Computed values

Ag2PdO2 (silver palladium oxide) (Immm) (-2% biaxial strain in the (010) plane) was studied in DFT-PBEsol (remark: without LO-TO splitting), where its ω_max(Γ) equals 490 cm⁻¹.
Within DFT-PBEsol, ZnPo (Fm-3m) (remark: without LO-TO splitting) is found to have an ω_max(Γ) of 84 cm⁻¹.
Within PET-MAD-S 1.6+D3(BJ) (machine-learned potential), ordered MgSe0.25S0.25Te0.5 (Aem2) (remark: without LO-TO splitting) is found to have an ω_max(Γ) of 339 cm⁻¹.
RaPdCl6 (radium palladium chloride) (R-3m) was studied in BEEF-vdW (remark: without LO-TO splitting), where its ω_max(Γ) equals 288 cm⁻¹.
LaAgSb (lanthanum silver antimonide) (P63/mmc) was studied in DFT-HSE06 (remark: without LO-TO splitting), where its ω_max(Γ) equals 150 cm⁻¹.
Within PET-OMat-S (machine-learned potential), Hf4MgGaN2 (P-6m2) (remark: without LO-TO splitting) is found to have an ω_max(Γ) of 524 cm⁻¹.
intermetallic HfAgZn2 (Fm-3m) was studied in WC (remark: without LO-TO splitting), where its ω_max(Γ) equals 187 cm⁻¹.
Within SevenNet-0 (machine-learned potential), intermetallic Co5CuTi6 (Cmmm) (remark: without LO-TO splitting) is found to have an ω_max(Γ) of 232 cm⁻¹.
Within PET-OMat-S (machine-learned potential), WFe4 (I4/m) (remark: without LO-TO splitting) is found to have an ω_max(Γ) of 252 cm⁻¹.
Within DFT-PBEsol, BeZn3S3Se (P3m1) (remark: without LO-TO splitting) is found to have an ω_max(Γ) of 577 cm⁻¹.
intermetallic V4Pd (Fmmm) was studied in MEAM (force field) (remark: without LO-TO splitting), where its ω_max(Γ) equals 264 cm⁻¹.
CoPdSn6 (R-3) was studied in DFT-r2SCAN (remark: without LO-TO splitting), where its ω_max(Γ) equals 243 cm⁻¹.
NpSbS (P4/nmm) was studied in PET-OMat-S (machine-learned potential) (remark: without LO-TO splitting), where its ω_max(Γ) equals 260 cm⁻¹.
Ti2WGe2 (titanium tungsten germanide) (P4/mbm) was studied in DFT-PBEsol (remark: without LO-TO splitting), where its ω_max(Γ) equals 346 cm⁻¹.
intermetallic PdNi2AgIn2 (Cmmm) was studied in PET-OMat-S (machine-learned potential) (remark: without LO-TO splitting), where its ω_max(Γ) equals 229 cm⁻¹.
CaAgCl6 (R-3m) was studied in DFT (LDA) (remark: without LO-TO splitting), where its ω_max(Γ) equals 304 cm⁻¹.
FePbSi (iron lead silicide) (Ima2) was studied in MACE-MPA-0 (machine-learned potential) (remark: not the ground state; without LO-TO splitting), where its ω_max(Γ) equals 196 cm⁻¹.
Within rVV10, C28H18P6 (P-1) (remark: doubtful: it relaxed to a cell whose proportions differ from the given one's by over 8%; without LO-TO splitting) is found to have an ω_max(Γ) of 3095 cm⁻¹.
Within DFT-r2SCAN, SrAuGe3 (strontium gold germanide) (I4mm) (remark: without LO-TO splitting) is found to have an ω_max(Γ) of 220 cm⁻¹.
intermetallic Pd6AlSn (Amm2) was studied in PET-OMat-S (machine-learned potential) (remark: without LO-TO splitting), where its ω_max(Γ) equals 220 cm⁻¹.
intermetallic Y3PdAg2 (P4/mmm) was studied in MACE-MPA-0 (machine-learned potential) (remark: without LO-TO splitting), where its ω_max(Γ) equals 133 cm⁻¹.
Within PET-MAD-S 1.6 (machine-learned potential), Sn3P2Se6 (P-3) (remark: without LO-TO splitting) is found to have an ω_max(Γ) of 355 cm⁻¹.
RbBiCl6 (rubidium bismuth chloride) (R-3m) was studied in PET-OMat-S (machine-learned potential) (remark: without LO-TO splitting), where its ω_max(Γ) equals 274 cm⁻¹.
intermetallic BaZnHgGa2 (Imm2) was studied in DFT-PBEsol (remark: without LO-TO splitting), where its ω_max(Γ) equals 179 cm⁻¹.
When CBrN (Pmmn) at ambient pressure is measured, the highest zone-centre phonon is 2190 cm⁻¹ (polycrystal, 78 K, Raman). Within r2SCAN+D3(BJ), CBrN (P4/nmm) (at 1 GPa) (remark: without LO-TO splitting) is found to have an ω_max(Γ) of 2245 cm⁻¹.
TeAsCl (P3m1) was studied in PET-MAD-S 1.6+D3(BJ) (machine-learned potential) (remark: without LO-TO splitting), where its ω_max(Γ) equals 232 cm⁻¹.
Within DFT-PBEsol, In3PAsSb (P3m1) (remark: without LO-TO splitting) is found to have an ω_max(Γ) of 299 cm⁻¹.
Within DFT-PBEsol, intermetallic Ru4Co2NiAl7 (C2/m) (remark: without LO-TO splitting) is found to have an ω_max(Γ) of 379 cm⁻¹.
Within DFT-PBEsol, intermetallic Ba5Ga6 (P-6m2) (remark: without LO-TO splitting) is found to have an ω_max(Γ) of 200 cm⁻¹.
Within DFT-PBEsol, ordered Ba1.5Ca0.5Ti2O5 (I4/mmm) (remark: without LO-TO splitting) is found to have an ω_max(Γ) of 691 cm⁻¹.
Within MACE-MPA-0 (machine-learned potential), ordered Cd0.375Mg0.625S0.5Se0.5 (P3m1) (remark: without LO-TO splitting) is found to have an ω_max(Γ) of 363 cm⁻¹.
ordered HgCuS1.5Te0.5 (Cm) was studied in PET-OMAD-S (machine-learned potential) (remark: without LO-TO splitting), where its ω_max(Γ) equals 317 cm⁻¹.